Calculated properties

compound & space group & case & observed & method & remark & result \\
\hline
aluminum sulfide (Al₂S₃) & C2/m & (001) biaxial strain, ε = -3% & - & MACE-MPA-0+D3(BJ) (machine-learned potential) & without LO-TO splitting & highest optical phonon frequency at Γ 557 cm⁻¹ \\
Al₃InN₂PAs & P1 & - & - & LDA & - & average volume per atom 15.8 Å3/atom \\
PbSiS₄ & I-4 & - & - & GLLB-SC & - & harmonic average of the effective mass of holes over crystal directions 0.827 mₑ \\
ZrIrNiSi₂ & I-4m2 & lattice fixed to that of ZrCoNiSi₂ & - & HISS & - & lowest q = 0 optical phonon frequency ν_opt (minus sign if imaginary) 156.1 cm⁻¹ \\
Cu₂GaPSe₄ & I-42m & - & - & PBEsol & without LO-TO splitting & highest optical phonon frequency at Γ 239 cm⁻¹ \\
ordered Sc₀.₅In₀.₅N & P-3m1 & - & - & PBEsol & - & electron effective mass m* 0.38 mₑ \\
CuCd₂InSe₄ & Cm & - & CuCd2InSe4 (alloy, F-43m): band gap 1.05 eV & PBEsol+U & - & calculated bandgap energy 0.00 eV \\
TiNiCo₄ & F-43m & lattice fixed to that of TiIrCo₄ & - & PBEsol & doubtful & D(E) averaged from about 0.2 eV below to about 0.2 eV above EF 1.527 states/eV per atom; electron spin polarization in an energy window around EF -72.99 %; largest local magnetic moment (spin contribution) 1.437 μB \\
ordered Mg₀.₇₅Hg₀.₂₅S & P-43m & external pressure of 2 GPa & - & r2SCAN+D4 & - & calculated bandgap energy 2.52 eV \\
Na2Li2SSe & P4mm & - & - & r2SCAN+rVV10 & - & electron effective mass m* 0.31 mₑ \\
RbIn₂ & Imma & - & - & r²SCAN & without LO-TO splitting & highest optical phonon frequency at Γ 115 cm⁻¹ \\
CaScZn₄ & Pmmm & - & - & HSE06 & - & bulk modulus B 57 GPa \\
Sc₃Al₂GaN₆ & P3m1 & - & - & PBEsol & - & electron effective mass m* 0.28 mₑ \\
Cd3HgTe4 & R3m & - & Cd0.75Hg0.25Te (alloy, F-43m): optical gap 1.15 eV (film, electrodeposited as x = 0.72, annealed at 300 C with Hg loss, optical absorption) & r2SCAN0 & - & calculated minimum direct band gap 1.786 eV \\
K₂SnCd₂Te₄ & C2/m & - & - & PBEsol & - & θD from elastic constants 151.2 K \\
TaNi & P4/nmm & +1.5% biaxial strain parallel to (001), zero out-of-plane strain & - & r²SCAN & - & D(E) averaged from about 0.2 eV below to about 0.2 eV above EF 0.523 states/eV per atom; average Fermi velocity 4.566 10⁵ m/s; energy relative to the unstrained structure 9.566 meV per atom; average in-plane stress (tensile positive) 6.954 GPa \\
GaB₄P₄Sb & I-4 & - & - & LDA & - & electron effective mass m* 0.31 mₑ \\
MgCO3 & P321 & - & - & r²SCAN & - & calculated bandgap energy 5.56 eV \\
K2Ba2BiSb & P-4m2 & -2.25% biaxial strain in the (100) plane & - & CHGNet 0.3.0+D3(BJ) (machine-learned potential) & - & energy relative to the unstrained structure 2.151 meV per atom; average in-plane stress (tensile positive) -0.403 GPa \\
ordered Al₀.₅Ga₀.₅ & R-3m & - & - & vdW-DF3-opt2 & - & D(E) averaged from about 0.2 eV below to about 0.2 eV above EF 0.416 states/eV per atom; average Fermi velocity 13.67 10⁵ m/s \\
Y₃PdHg₂ & P-3m1 & - & - & PET-OMAD-S (machine-learned potential) & - & GH 26.98 GPa; VRH-averaged elastic modulus E 72.46 GPa; C11 114.5 GPa; C12 64.22 GPa; C13 51.96 GPa; C33 125.8 GPa \\
CdHgSeTe & Pm & +1.6% [001] uniaxial strain & - & WC & - & energy relative to the unstrained structure 0.816 meV per atom; axial stress under uniaxial loading (tensile positive) 0.551 GPa \\
zirconium molybdate (ZrMo₂O₈) & C2/c & uniaxial [010] strain of -2.4%, laterally clamped & - & PBEsol & - & calculated bandgap energy 2.94 eV \\
HfAgCu4 & F-43m & - & - & PBEsol & - & Hill-averaged Poisson ratio 0.300; polycrystalline longitudinal elastic wave velocity vl 4.875 km s⁻¹; polycrystalline transverse sound velocity 2.604 km s⁻¹; θD from elastic constants 363.9 K \\